Se2 W1 (space group #187), +3% biaxial strain in (0001), no Poisson relaxation; GFN1-xTB (tight binding) (remark: doubtful: it relaxed to a cell whose proportions differ from the given one's by over 8%); hole mass (harmonic mean over directions) 0.705 m_e; energy relative to the unstrained cell 20.61 meV/atom; mean in-plane stress, positive in tension 5.350 GPa [measured: Se2 W1 (1H monolayer, P63/mmc): hole mass 0.4 m_e (monolayer, doped, scanning SET compressibility)]
C1 O2 (space group #60), 2 GPa; rVV10 (remark: doubtful); hole mass (harmonic mean over directions) 2.423 m_e
C8H7IO2Ru (space group P-1); LDA (remark: doubtful); hole mass (harmonic mean over directions) 9.270 m_e
As2 La1 Li3 (space group #164); r2SCAN+SOC; hole mass (harmonic mean over directions) 0.438 m_e
O7 Pb1 Sr3 Ti1 (space group #107); PBEsol; hole mass (harmonic mean over directions) 0.591 m_e
Ag2 Li1 Se4 Ta1 (space group #82), [100] axis strained uniaxially by -4.5%; SG4 (remark: doubtful); hole mass (harmonic mean over directions) 1.489 m_e
C<sub>8</sub>H<sub>6</sub>Te<sub>2</sub> (space group #14); r2SCAN (remark: doubtful); hole mass (harmonic mean over directions) 2.305 m_e
ordered Ta<sub>1.5</sub>Nb<sub>0.5</sub>O<sub>5</sub> (space group #8), 4 GPa; GLLB-SC (remark: doubtful); hole mass (harmonic mean over directions) 2.188 m_e
C10H12P2O4 (space group P-1), at 1 GPa; rVV10; hole mass (harmonic mean over directions) 1.923 m_e
Hf1 Li1 Na1 O6 Te1 (space group #146); r2SCAN (remark: doubtful); hole mass (harmonic mean over directions) 4.376 m_e
C<sub>11</sub>H<sub>12</sub>FIN<sub>4</sub>O<sub>3</sub> (space group #1), 1 GPa; r2SCAN+rVV10; hole mass (harmonic mean over directions) 2.063 m_e
Al1 O8 Rb1 Se2 (space group #164), 8 GPa; GLLB-SC (remark: doubtful); hole mass (harmonic mean over directions) 3.294 m_e
Bi1 Br6 K1 Mg1 (space group #149), 3 GPa; BLYP (remark: doubtful); hole mass (harmonic mean over directions) 2.857 m_e
pyrite PtN<sub>2</sub>; r2SCAN+rVV10; hole mass (harmonic mean over directions) 0.268 m_e
Ca1 Cd1 H1 P1 (space group #186), +2% biaxial strain in (0001), no Poisson relaxation; r2SCAN (remark: doubtful: two programs disagree under PBEsol); hole mass (harmonic mean over directions) 0.819 m_e
C<sub>8</sub>H<sub>8</sub>I<sub>4</sub> (space group #14), under uniaxial strain of +3% in the [010] direction, other dimensions fixed; r2SCAN; hole mass (harmonic mean over directions) 1.383 m_e
Au1 I4 Li3 (space group #38), at the lattice parameters of Li<sub>3</sub>AgI<sub>4</sub>; r2SCAN; hole mass (harmonic mean over directions) 0.747 m_e
monoclinic C12H8AuN5O3 (space group C2, #5), -1.5% isotropic strain within the (001) plane; r2SCAN+D4+SOC (remark: doubtful); hole mass (harmonic mean over directions) 2.101 m_e
C<sub>2</sub>H<sub>6</sub>Hg (space group #14); r2SCAN+D3(BJ) (remark: doubtful); hole mass (harmonic mean over directions) 1.940 m_e
Cs2 La1 O4 Y1 (space group #10); SCAN+rVV10; hole mass (harmonic mean over directions) 1.079 m_e; median energy of the optical transitions 9.472 eV
Br2 Cl4 Se1 Tl2 (space group #139), +3% biaxial strain in (001), no Poisson relaxation; LDA (remark: doubtful); hole mass (harmonic mean over directions) 1.440 m_e
Mg3Cd3Se4Te2 (space group P3m1); AM05; hole mass (harmonic mean over directions) 0.326 m_e
Ca1 F1 Li1 Se1 (space group #129); r2SCAN-L (remark: doubtful); hole mass (harmonic mean over directions) 0.853 m_e
ordered Si<sub>0.75</sub>Ge<sub>0.25</sub>O<sub>2</sub> (space group #121); r2SCAN+D3(BJ); hole mass (harmonic mean over directions) 2.504 m_e
C<sub>8</sub>H<sub>10</sub>N<sub>2</sub>Se<sub>6</sub> (space group #1); HSE06+D3(BJ) (remark: doubtful); hole mass (harmonic mean over directions) 2.213 m_e
Rb2CaF2I2 (space group I4/mmm); PBEsol+D3(BJ); hole mass (harmonic mean over directions) 0.926 m_e
RbTaP2O8 (space group C2/m); EV93 (remark: doubtful); hole mass (harmonic mean over directions) 3.793 m_e
ordered Sr<sub>0.8</sub>Ba<sub>0.2</sub>S (space group #139); MS2; hole mass (harmonic mean over directions) 0.590 m_e
kesterite Ag<sub>2</sub>ZnSiS<sub>4</sub>, -3% (001) biaxial strain; PBEsol (remark: doubtful); hole mass (harmonic mean over directions) 1.036 m_e
C2H4N4 (space group P21/c), at 1.5 GPa; r2SCAN+rVV10 (remark: doubtful); hole mass (harmonic mean over directions) 5.070 m_e
ordered MgTe<sub>0.375</sub>Se<sub>0.625</sub> (space group #8); LDA; hole mass (harmonic mean over directions) 0.427 m_e
Au1 Cd2 In1 Se4 (space group #8); HSE06 (remark: doubtful); hole mass (harmonic mean over directions) 0.195 m_e